Simulation summary

Formula & Space group & System & Method & Remark & Result & lab value \\
\hline
La2NiSn4 & Amm2 & (110) surface, 8.0 Å film & DFT (PBEsol) & - & surface energy 1.08 J m-2 & - \\
Cs2As3 & Fmmm & Si substituting for As (site 2 of 2), 1 in 18 & DFT-LDA & doubtful: it includes the strain energy of another functional's geometry & substitution energy 0.91 eV & - \\
SnTeS4 & C2/m & sheet, 3 layers & r2SCAN+D3(BJ)-ATM+SOC & doubtful & electron effective mass m* 0.41 m_0 & - \\
rhombohedral Pt4Ni3 & R3, no. 146 & neutral antisite Pt on the Ni sublattice (PtNi), 28-atom cell, Pt-rich & r2SCAN meta-GGA & - & formation enthalpy -0.10 eV & - \\
CaMnAsH & P4/nmm & - & mBEEF & - & theoretical bandgap 0.00 eV & - \\
monoclinic In2STe2 & Cm, no. 8 & - & DD-r2SCANH & - & theoretical widest DOS gap near the Fermi level EF 2.296 eV; theoretical ε(lowest unoccupied) − ε(highest occupied) 2.296 eV & - \\
tetragonal RuRh3 & I4/mmm, no. 139 & (100) slab, 5.7 Å film & r2SCAN+rVV10 & doubtful: it includes the strain energy of another functional's geometry & surface energy 3.13 J m-2 & - \\
orthorhombic Ti2Ni3Si4 & Cmce, no. 64 & (110) slab, 4.7 Å film & r2SCAN meta-GGA & - & surface energy 1.97 J m-2 & - \\
orthorhombic Mn2CoB2 & Cmmm, no. 65 & substitutional Al impurity at the Co site (AlCo), 1 in 6 & DFT (PBEsol) & - & DOS near EF (about ±0.4 eV) 0.822 states/eV per atom; degree of spin polarisation around EF -0.66 %; total magnetization of the cell 25.46 μ_B; maximum atom-resolved spin moment 1.695 μ_B & - \\
monoclinic NiZn13 & C2/m, no. 12 & - & DFT (PBEsol) & without LO-TO splitting & ω_max(Γ) 251 1/cm & - \\
trigonal Yb2O2Se & P-3m1, no. 164 & - & r2SCAN meta-GGA & - & cell volume per atom 16.2 Å³ per atom & volume = 16.41 Å³/atom (diffraction) \\
tetragonal Ti2NiAl & I4/mmm, no. 139 & (100) slab, 4.1 Å film & optPBE-vdW & - & DOS near EF (about ±0.2 eV) 1.082 states/eV per atom & - \\
ZnSiO3 & Ibam & Mo substituting for Si, 1 in 8 & r2SCAN meta-GGA & - & theoretical widest DOS gap near the Fermi level EF 2.493 eV; theoretical ε(lowest unoccupied) − ε(highest occupied) 1.214 eV & - \\
tetragonal In3Ga2As2Sb3 & I-4m2, no. 119 & - & SevenNet-0 (machine-learned potential) & - & cell volume per atom 31.1 Å³ per atom & - \\
trigonal In4Ga2N3As3 & P3m1, no. 156 & substitutional Cd impurity at the In site (CdIn) (site 4 of 4), 1 in 16 & r2SCAN+D4 & - & DOS near EF (about ±0.4 eV) 0.126 states/eV per atom & - \\
tetragonal NiAu2Zn & P4mm, no. 99 & (110) slab, 8.1 Å film & HSE06 hybrid DFT & - & DOS near EF (about ±0.2 eV) 0.305 states/eV per atom & - \\
tetragonal Mg2Pd8Zn & P4/mmm, no. 123 & substitutional Pt impurity at the Pd site (PtPd) (site 1 of 3), 1 in 32 & r2SCAN meta-GGA & - & substitution energy -0.20 eV & - \\
tetragonal Mg8La & I4/mmm, no. 139 & - & DFT (PBEsol) & - & min. optical phonon freq. at Γ (imag. as negative) 99.19 1/cm & - \\
hexagonal Zr2PtPdAl2 & P-6m2, no. 187 & substitutional Ag impurity at the Pd site (AgPd), 1 in 6 & r2SCAN meta-GGA & doubtful: the cells may differ in a second way, such as a distortion that only some of them made, so their differences needn't come from the stated change & a-axis length 4.507 Å; c lattice constant 5.944 Å; mean dopant-site bond length (CN = 11) 2.945 Å; relative change in mean atomic volume 1.173 % & - \\
cubic Zr6In2N & Fm-3m, no. 225 & (111) slab, 10.3 Å film & PET-OMAD-S (machine-learned potential) & - & surface energy 1.56 J m-2 & - \\
hexagonal TaCu2 & P6/mmm, no. 191 & (11-20) slab, 4.2 Å film & vdW-DF3-opt1 & - & work function 4.92 eV & - \\
D019 Ti3Sn & P63/mmc & Pb substituting for Sn, 1 in 6 & MACE-MPA-0 (machine-learned potential) & - & substitution energy 0.93 eV & - \\
tetragonal CuCd2InS4 & I-42m, no. 121 & (100) slab, 5.6 Å film & r2SCAN meta-GGA & - & electron affinity 3.77 eV & - \\
CaMg2PBi & P3m1 & (11-20) surface, 8.9 Å film & HSE06 hybrid DFT & - & theoretical minimum direct band gap 1.388 eV & - \\